Within r2SCAN, A15 PtMo3 is found to have a bulk modulus B of 282 GPa. trigonal Ga2Mg2Te5 in P-3m1 was studied in r²SCAN+rVV10, where its bulk modulus B equals 32 GPa. tetragonal Zn2CdZr2 in P4/mbm was studied in r2SCAN, where its bulk modulus B equals 109 GPa. monoclinic FeCaAs2O7 in P21/c was studied in r²SCAN+U, where its bulk modulus B equals 65 GPa. Within r²SCAN+U, SrCaFe4O7 in Cc is found to have a bulk modulus B of 97 GPa. alpha-MgSO4 was studied in r2SCAN, where its bulk modulus B equals 77 GPa. In the lab, MgSO4 (Cmcm) shows a bulk modulus of 64.11 GPa (neutron powder diffraction to 6.4 GPa at room temperature). Within r2SCAN, monoclinic BeSr2N2 in C2/m is found to have a bulk modulus B of 58 GPa. Within r²SCAN+U, MgCoAs2O7 in P21/c is found to have a bulk modulus B of 104 GPa. orthorhombic MgNa2Br4 in Cmmm was studied in r2SCAN, where its bulk modulus B equals 17 GPa. orthorhombic Al2SiTe in Pna21 was studied in r2SCAN, where its bulk modulus B equals 58 GPa. tetragonal Al4La in I4/mmm was studied in r2SCAN, where its bulk modulus B equals 73 GPa. triclinic ScLi4F7 in P-1 was studied in r2SCAN, where its bulk modulus B equals 32 GPa. Within r²SCAN+rVV10, orthorhombic AlHS in Pnnm is found to have a bulk modulus B of 19 GPa. chalcopyrite AlCuSe2 was studied in r2SCAN, where its bulk modulus B equals 72 GPa. When AlCuSe2 (I-42d) is measured, the bulk modulus is 84 GPa (chalcopyrite). Within r2SCAN, ZnBe3Te4 in I-42m is found to have a bulk modulus B of 57 GPa. orthorhombic NiTaB2 in Pnma was studied in r2SCAN, where its bulk modulus B equals 302 GPa. Within r²SCAN+U+rVV10, monoclinic CrReOF5·4H2O in P21 is found to have a bulk modulus B of 40 GPa. Within PBEsol, Ti3Co4Cu in R-3m is found to have a bulk modulus B of 205 GPa. orthorhombic GaAuSr in Imm2 was studied in r2SCAN, where its bulk modulus B equals 53 GPa. orthorhombic perovskite VScO3 was studied in r²SCAN+U+rVV10, where its bulk modulus B equals 207 GPa. Within r2SCAN, face-centered cubic La (non-spin-polarized) is found to have a bulk modulus B of 23 GPa. Experiment gives La (fcc, Fm-3m) a bulk modulus of 23.1 GPa. Within r2SCAN, orthorhombic Ti2ZrN in Cmmm is found to have a bulk modulus B of 148 GPa. monoclinic Mo2Hg2O7 in P2/c was studied in r²SCAN+U, where its bulk modulus B equals 56 GPa. Within r²SCAN+rVV10, orthorhombic HgGeTe in Pnma is found to have a bulk modulus B of 41 GPa. Within r2SCAN, trigonal GaCo3Fe2 in P-3m1 is found to have a bulk modulus B of 209 GPa. Within r2SCAN, tetragonal Ga4GeSb2Se in I-42m is found to have a bulk modulus B of 55 GPa. Within r2SCAN, γ-Mg2GeO4 is found to have a bulk modulus B of 177 GPa. As measured, it has a bulk modulus of 179 GPa (spinel, single crystal, 298 K, adiabatic). cubic TaTi7C8 in Fm-3m was studied in r2SCAN, where its bulk modulus B equals 273 GPa. tetragonal TaBa2O4 in I4/mmm was studied in r2SCAN, where its bulk modulus B equals 124 GPa. C2H6S2 in P21/c was studied in r²SCAN+D4, where its bulk modulus B equals 8 GPa. Within r2SCAN, Zr3RuO in Cmcm is found to have a bulk modulus B of 167 GPa. Li4Ni3Ti3Sb2O16 in C2/m was studied in r²SCAN+U, where its bulk modulus B equals 119 GPa.